Calculated properties

We ran DFT (PBE) on AgTeSe2 (I4/mmm) (remark: doubtful: it includes the strain energy of another functional's geometry) and found that its heat of formation is 0.0 eV per atom.
We ran DFT-LDA on SnZnMgO4 (Imma) and found that its heat of formation is -2.2 eV per atom.
When a (110) slab of AuHf2 (I4/mmm) (6.8 Å film) is calculated with WC, the D(E) averaged from about 0.2 eV below to about 0.2 eV above EF is 1.502 states/eV per atom.
We ran DFT (PBE) on the (0001) surface of GaInO3 (R-3) (4.7 Å film) and found that its ionization potential is 5.3 eV.
We ran PET-MAD-S 1.6 (machine-learned potential) on the (010) surface of AlGa2B3N6 (Cm) (8.6 Å film) (remark: doubtful: the cells may differ in a second way, such as a distortion that only some of them made, so their differences needn't come from the stated change) and found that its surface energy is 0.1 J m-2.
We ran DFT (PBEsol) on N replacing O (N_O) in 1T-MnLi2O2 (25% N) (remark: doubtful: differences from other cells or methods may come from unequal k-meshes, smearings or other settings) and found that its maximum atom-resolved spin moment is 3.942 Bohr magnetons.
As measured, bulk SiC (cubic, F-43m) has a smallest direct gap of 6.0 eV (300 K). When a (100) slab of SiC (Ama2) (8.6 Å film) is calculated with DFT (r2SCAN) (remark: doubtful: the gap is so narrow that the bands may be crossed or inverted), the calculated lowest direct band-gap energy E_dir is 0.323 eV.
We ran DFT (PBEsol) on fluorite-type Ga2Au (remark: doubtful) and found that its D(E) averaged from about 0.4 eV below to about 0.4 eV above EF is 0.284 states/eV per atom.
We ran HSE06@PBE on a (100) slab of wurtzite-derived MgGeN2 (13.9 Å film) and found that its E_vac − E_CBM is 3.2 eV.
We ran DFT (PBEsol) on In replacing Ge (In_Ge) in a sheet of GeSe2 (1 in 12) and found that its electron work function is 5.6 eV.
We ran DFT (PBE) on a (010) slab of VTi2Zr2N5 (Immm) (8.8 Å film) (remark: not the ground state) and found that its net magnetic moment μ is 0.2 μ_B/atom.
In experiments on Ca3NSb (Pm-3m), the volume is 22.87 Å³/atom (diffraction). We ran DFT (PBEsol) on Ca3NSb (Pm-3m) and found that its atomic volume is 22 Å^3/atom.
When GaAl2LuO6 (Cm) is calculated with MACE-MPA-0+D3(BJ) (machine-learned potential), the Hill-averaged shear modulus GH is 70.24 GPa, the Young's modulus (Voigt–Reuss–Hill average) is 184.1 GPa, the highest Γ-point phonon frequency of the simulation cell is 784.6 cm⁻¹, the mixing energy relative to LuGa3O6 and LuAl3O6 in the Cm structure is -0.638 meV atom⁻¹, the Poisson's ratio (Voigt–Reuss–Hill average) is 0.311 and the isotropic aggregate VP is 6.612 km s⁻¹.
When a (100) slab of Sn6Ge3PbSi2 (C2) (6.6 Å film) is calculated with DFT (PBE), the D(E) averaged from about 0.2 eV below to about 0.2 eV above EF is 0.413 states/eV per atom.
We ran DFT-LDA on CdZn2Mg3O6 (Pm) and found that its calculated band-gap energy is 1.1 eV.
We ran PET-OMat-S (machine-learned potential) on a (11-20) slab of ordered ZnS0.5Te0.5 (P3m1) (8.1 Å film) and found that its surface energy is 0.1 J m-2.